With SevenNet-l3i5 (machine-learned potential), we obtain for Pt₂Pd in P3̄m1 a volume of 15.6 Å³/atom. Calculations on pyrochlore Y₂Zr₂O₇ (-1.6% biaxial strain in the (001) plane) with r2SCAN+rVV10 yield an energy relative to the unstrained cell of 7.414 meV/atom and a mean in-plane stress, positive in tension of -5.907 GPa. With PBEsol, we obtain for LuYO₃ in P3m1 (+0.5% uniaxial strain along [11-20]) a calculated smallest direct gap of 4.404 eV. With LDA, we obtain for L12 Pt₃In in Pm3̄m a density of states within about 0.2 eV of the Fermi level of 0.735 states/eV per atom and a mean Fermi velocity of 4.025 10⁵ m/s. With LDA, we obtain for TiTaO₄ in Cmmm (+1% biaxial strain in the (100) plane, other dimensions held) a density of states within about 0.2 eV of the Fermi level of 0.615 states/eV per atom, a spin polarisation near the Fermi level of 17.84 % and a largest spin moment on one atom of 0.236 μB. With PET-OMat-S+D3(BJ) (machine-learned potential), we obtain for MgSiN₂ in R3m (-1.5% biaxial strain in the (0001) plane) a lowest optical phonon at the zone centre (negative if imaginary) of 186.0 cm⁻¹. With PBE, we obtain for an ultrathin sheet of In₂SeS (+1.2% uniaxial strain along a shortest lattice vector) a lattice constant a of 4.036 Å, a lattice constant b of 20.63 Å, a mean distance to the nearest neighbour of 2.592 Å, a height between the outermost atoms of 5.485 Å, a shortest distance from Se to its first shell of neighbours of 2.661 Å and a longest distance from Se to its first shell of neighbours of 2.676 Å. With PBE+D3(BJ), we obtain for In₄Se₃S in P3m1 (-1% uniaxial strain along [1-100]) an electron effective mass of 0.09 m_e. Calculations on IrRh₂NiAl₄ in Pmm2 with SevenNet-l3i5 (machine-learned potential) (remark: without LO-TO splitting) yield a highest zone-center phonon of 367 cm-1. With LDA, we obtain for Y₂TaSbO₈ in Cm (remark: doubtful: it includes the strain energy of another functional's geometry) a formation energy of -3.10 eV/atom. With PBE, we obtain for TaNbV2O10 in Pm (+1% biaxial strain in the (100) plane) a volume of 16.4 Å³/atom. With MS2, we obtain for W₂Mo₂S₇Se in Pm (-2.4% biaxial strain in the (001) plane) (remark: doubtful) an electron effective mass of 0.67 m_e. Calculations on Ba2TiMoO6 in Fm-3m with PBE yield a volume of 13.3 Å³/atom. Calculations on NiWO4 in P2/c with mBJ yield a calculated band gap of 2.94 eV. When it is measured, the band gap is 2.97 eV (wolframite). With PBEsol, we obtain for CoAl₄ in R3̄m a magnetic moment of 0.12 μB/atom. Calculations on Cr₃Mn₃Ir₂ in P6̄m2 with SevenNet-l3i5 (machine-learned potential) yield a formation energy of -0.17 eV/atom. With MEAM (force field), we obtain for L12 MnNi₃ a volume of 11.3 Å³/atom. In experiments on it, the volume is 11.60 Å³/atom (diffraction). Calculations on WHfO₄ in Cmmm (at 8 GPa) with LDA+U yield a density of states within about 0.2 eV of the Fermi level of 0.682 states/eV per atom. With PBEsol, we obtain for HfSn₂SiO₈ in Cmmm (-1.5% biaxial strain in the (001) plane) (remark: without LO-TO splitting) a highest zone-center phonon of 832 cm-1. With GFN1-xTB (tight binding), we obtain for Ga₃PAs₂ in Imm2 a volume of 23.5 Å³/atom. Calculations on PbHfO₃ in Imma with LDA (remark: doubtful: it includes the strain energy of another functional's geometry) yield a formation energy of -2.97 eV/atom. Calculations on ThRh₂Si₂ in I4/mmm (+2.4% biaxial strain in the (100) plane, other dimensions held) with PET-OMat-S (machine-learned potential) (remark: without LO-TO splitting) yield a highest zone-center phonon of 335 cm-1. Calculations on WMo₃Te₈ in Imm2 (-2.4% biaxial strain in the (001) plane) with optB88-vdW yield a calculated smallest direct gap of 0.883 eV. Calculations on W in Im-3m with revPBE yield a volume of 16.3 Å³/atom. Experimentally, it has a volume of 15.85 Å³/atom (diffraction). With rev-vdW-DF2, we obtain for Sr₂Pb₂O₃S in Fmm2 (+1.6% biaxial strain in the (001) plane) an energy relative to the unstrained cell of 2.761 meV/atom and a mean in-plane stress, positive in tension of 1.417 GPa. With PBEsol, we obtain for CoPd3 in P4/mmm (at 4 GPa) a lattice constant a of 3.102 Å, a lattice constant c of 5.641 Å, a density of 11.57 g/cm³, a mean distance to the nearest neighbour of 2.584 Å and a shortest distance from Pd to another atom of 2.558 Å. Calculations on monoclinic GaAlO₃ (+1.2% biaxial strain in the (010) plane) with PBE yield a longest distance from Al to its first shell of neighbours of 2.036 Å and a strain normal to the (010) plane of -0.545 %. With MEAM (force field), we obtain for MnCo₂ in P3̄m1 (+2% uniaxial strain along [1-100], other dimensions held) an energy relative to the unstrained cell of 3.884 meV/atom and a uniaxial stress, positive in tension of 5.343 GPa. With r2SCAN, we obtain for Sc₂InGaO₆ in R3 (remark: doubtful: it includes the strain energy of another functional's geometry) a formation energy of -2.88 eV/atom. With PBEsol, we obtain for YLuAl₂O₆ in P3̄m1 (+3.6% uniaxial strain along [0001], other dimensions held) an electron effective mass of 0.37 m_e. Calculations on Cd₂BeSe₃ in P3m1 with r2SCAN+D3(BJ) yield a calculated band gap of 1.49 eV. With PBE, we obtain for MgZn₇O₈ in Pm (-1.6% biaxial strain in the (010) plane) a lattice constant a of 7.641 Å, a lattice constant b of 3.350 Å, a lattice constant c of 7.642 Å, a density of 5.192 g/cm³, a mean distance to the nearest neighbour of 1.989 Å and a shortest distance from O to its first shell of neighbours of 1.974 Å.